Simulation summary

Task: estimate the PET-MAD-S 1.6 (machine-learned potential) result for Ti2AgCu (space group P4mm).
Answer: elastic stiffness constant C44 86.89 GPa, Voigt-Reuss-Hill Poisson ratio ν_VRH 0.303, longitudinal sound velocity vl (polycrystalline) 5.152 km s⁻¹, polycrystalline transverse sound velocity 2.736 km s⁻¹ and Debye temperature from elastic constants 364.4 K

Q: What does PET-OMat-S (machine-learned potential) give for CoMoCu (space group P4/nmm)?
A: The elastic stiffness constant C44 is 52.75 GPa and the Voigt-Reuss-Hill Poisson ratio ν_VRH is 0.409.

Task: estimate the DFT (LDA) result for CoAl2 (space group Fm-3m).
Answer: elastic stiffness constant C44 51.30 GPa, Voigt-Reuss-Hill Poisson ratio ν_VRH 0.316, longitudinal sound velocity vl (polycrystalline) 6.880 km s⁻¹, polycrystalline transverse sound velocity 3.570 km s⁻¹ and Debye temperature from elastic constants 489.9 K

Task: estimate the DFT-PBEsol result for In2Ga3Al2As7 (space group R3m).
Answer: elastic stiffness constant C44 30.70 GPa, Voigt-Reuss-Hill Poisson ratio ν_VRH 0.270, theoretical Vickers hardness (Hv, empirical model) 5.309 GPa, longitudinal sound velocity vl (polycrystalline) 4.738 km s⁻¹, polycrystalline transverse sound velocity 2.658 km s⁻¹ and Debye temperature from elastic constants 304.3 K

Q: What does PET-MAD-S 1.6 (machine-learned potential) give for TaRu2Si (space group P4/mmm)?
A: The elastic stiffness constant C44 is 81.79 GPa, the Voigt-Reuss-Hill Poisson ratio ν_VRH is 0.317, the longitudinal sound velocity vl (polycrystalline) is 5.297 km s⁻¹, the polycrystalline transverse sound velocity is 2.741 km s⁻¹ and the Debye temperature from elastic constants is 379.1 K.

Q: What does DFT-PBEsol give for ordered In0.25Ga0.75As0.75Sb0.25 (space group P3m1)?
A: The elastic stiffness constant C44 is 26.77 GPa, the Voigt-Reuss-Hill Poisson ratio ν_VRH is 0.274, the theoretical Vickers hardness (Hv, empirical model) is 4.775 GPa, the longitudinal sound velocity vl (polycrystalline) is 4.312 km s⁻¹, the polycrystalline transverse sound velocity is 2.407 km s⁻¹ and the Debye temperature from elastic constants is 271.1 K.

Q: What does PET-MAD-S 1.6 (machine-learned potential) give for ordered In0.5Ga0.5YN2 (space group R3m)?
A: The elastic stiffness constant C44 is 25.15 GPa, the Voigt-Reuss-Hill Poisson ratio ν_VRH is 0.356, the longitudinal sound velocity vl (polycrystalline) is 5.699 km s⁻¹, the polycrystalline transverse sound velocity is 2.693 km s⁻¹ and the Debye temperature from elastic constants is 359.0 K.

Q: What does MACE-MPA-0 (machine-learned potential) give for HfAgIn (space group P63/mmc)?
A: The elastic stiffness constant C44 is 53.07 GPa, the Voigt-Reuss-Hill Poisson ratio ν_VRH is 0.284, the longitudinal sound velocity vl (polycrystalline) is 3.983 km s⁻¹, the polycrystalline transverse sound velocity is 2.188 km s⁻¹ and the Debye temperature from elastic constants is 265.7 K.

Q: What does GAM give for Ga6P2AsSb3 (space group P3m1)?
A: The elastic stiffness constant C44 is 31.67 GPa, the Voigt-Reuss-Hill Poisson ratio ν_VRH is 0.209, the theoretical Vickers hardness (Hv, empirical model) is 5.318 GPa, the longitudinal sound velocity vl (polycrystalline) is 4.479 km s⁻¹, the polycrystalline transverse sound velocity is 2.717 km s⁻¹ and the Debye temperature from elastic constants is 299.1 K.

Task: estimate the SOGGA result for IrPdCuGa (space group F-43m).
Answer: elastic stiffness constant C44 123.2 GPa, Voigt-Reuss-Hill Poisson ratio ν_VRH 0.349, longitudinal sound velocity vl (polycrystalline) 4.934 km s⁻¹, polycrystalline transverse sound velocity 2.374 km s⁻¹ and Debye temperature from elastic constants 336.3 K

Task: estimate the DFT (LDA) result for Zn2NH (space group R-3m).
Answer: elastic stiffness constant C44 -71.07 GPa

Task: estimate the DFT (LDA) result for NiWF6 (space group R-3).
Answer: elastic stiffness constant C44 46.50 GPa, highest spin magnetic moment among all atomic sites 1.238 μB, Voigt-Reuss-Hill Poisson ratio ν_VRH 0.338, longitudinal sound velocity vl (polycrystalline) 4.308 km s⁻¹, polycrystalline transverse sound velocity 2.133 km s⁻¹ and Debye temperature from elastic constants 319.4 K

Q: What does PET-OMAD-S (machine-learned potential) give for EuGe2-type barium disilicide (external pressure of 2 GPa)?
A: The elastic stiffness constant C44 is 56.04 GPa, the Voigt-Reuss-Hill Poisson ratio ν_VRH is 0.249, the longitudinal sound velocity vl (polycrystalline) is 4.941 km s⁻¹, the polycrystalline transverse sound velocity is 2.855 km s⁻¹ and the Debye temperature from elastic constants is 328.6 K.
In the lab, BaSi2 (Pnma) at ambient pressure shows a longitudinal speed of sound of 4.1 km/s (measured sound velocity) and a Debye temperature of 260 K.

Q: What does PET-OMAD-S (machine-learned potential) give for LaRu2SiAs (space group I4mm)?
A: The elastic stiffness constant C44 is 75.19 GPa, the Voigt-Reuss-Hill Poisson ratio ν_VRH is 0.266, the longitudinal sound velocity vl (polycrystalline) is 5.215 km s⁻¹, the polycrystalline transverse sound velocity is 2.943 km s⁻¹ and the Debye temperature from elastic constants is 373.5 K.

Q: What does MACE-MPA-0 (machine-learned potential) give for Hf4GaPb (space group I422)?
A: The elastic stiffness constant C44 is 57.49 GPa, the Voigt-Reuss-Hill Poisson ratio ν_VRH is 0.317, the longitudinal sound velocity vl (polycrystalline) is 3.664 km s⁻¹, the polycrystalline transverse sound velocity is 1.898 km s⁻¹ and the Debye temperature from elastic constants is 228.0 K.

Q: What does PET-OMat-S+D3(BJ) (machine-learned potential) give for B4PAsSb2 (space group R3m)?
A: The elastic stiffness constant C44 is 89.18 GPa, the Voigt-Reuss-Hill Poisson ratio ν_VRH is 0.179, the theoretical Vickers hardness (Hv, empirical model) is 14.88 GPa, the longitudinal sound velocity vl (polycrystalline) is 6.847 km s⁻¹, the polycrystalline transverse sound velocity is 4.280 km s⁻¹ and the Debye temperature from elastic constants is 567.2 K.